DFT results

1. Y2Bi4S9 in C2/m: HSE06+D3 volume 24.7 Å³ per atom
2. Zr6CN in P-31c: r2SCAN meta-GGA volume 18.7 Å³ per atom
3. MgNaSF in Pnma: r2SCAN meta-GGA volume 17.4 Å³ per atom
4. Cs2Li7Sb3 in R3m: r2SCAN+rVV10 volume 27.1 Å³ per atom
5. In6Sc7CsTe14 in R-3: r2SCAN+rVV10 volume 31.1 Å³ per atom
6. BeMoO4 in I-4: r2SCAN meta-GGA volume 19.1 Å³ per atom
7. Cs4NaSnWO3F9 in Pm: r2SCAN meta-GGA volume 19.0 Å³ per atom
8. WVBiO7 in P-1: r2SCAN+rVV10 volume 12.8 Å³ per atom
9. PbIn16Se7S16 in Cm: HSEsol volume 30.3 Å³ per atom
10. Al4Ru10Ti4CsSb2 in I4/mmm: r2SCAN meta-GGA volume 17.4 Å³ per atom
11. Rh2KGeAs in Cmcm: r2SCAN meta-GGA volume 21.8 Å³ per atom
12. Ga3FeO6 in Ia-3: r2SCAN+U volume 10.1 Å³ per atom
13. Mo2TaSb in P4/nmm: r2SCAN meta-GGA volume 19.1 Å³ per atom
14. Pd3Os4Ti2Hf4 in I4/mmm: r2SCAN meta-GGA volume 16.4 Å³ per atom
15. TaO2F in Imma: r2SCAN+rVV10 volume 14.7 Å³ per atom
16. MoMnCa2O6 in P21/c: r2SCAN+U volume 11.9 Å³ per atom
17. Al3CdSiP5 in P21: r2SCAN meta-GGA volume 20.8 Å³ per atom
18. TiZr3Ba4O12 in I4mm: r2SCAN meta-GGA volume 14.3 Å³ per atom
19. HfIn4Lu15N20 in R3m: r2SCAN meta-GGA volume 13.0 Å³ per atom
20. Sc2Mo3O12 in R-3c: r2SCAN meta-GGA volume 19.1 Å³ per atom
21. NbS2 in Ama2: r2SCAN+rVV10 volume 20.4 Å³ per atom
22. Lu3GeC in Cmcm: r2SCAN meta-GGA volume 20.2 Å³ per atom
23. MoV2O8 in Pmn21: r2SCAN+U volume 13.2 Å³ per atom [lab value: MoV2O8 (Cmm2): volume = 13.18 Å³/atom (diffraction)]
24. Pt2NiFe in P4/mmm: r2SCAN meta-GGA volume 13.5 Å³ per atom
25. PaSc7Bi7AcSr16O48 in P-1: HSE06 hybrid DFT volume 14.1 Å³ per atom
26. InNi7Ag23KF48 in P-1: r2SCAN+U volume 13.7 Å³ per atom
27. PdW in Pmma: DFT (PBEsol) volume 14.8 Å³ per atom
28. Ru2Nb3O10 in Pna21: r2SCAN meta-GGA volume 11.3 Å³ per atom
29. Ta3IrIn3Bi8SbO28 in P1: HSE06 hybrid DFT volume 14.2 Å³ per atom
30. LuAcS3 in Pnma: r2SCAN+rVV10 volume 23.6 Å³ per atom
31. Cd4Te3S in Pmm2: r2SCANh volume 32.3 Å³ per atom
32. Ti2B in Fm-3m: r2SCAN meta-GGA volume 13.5 Å³ per atom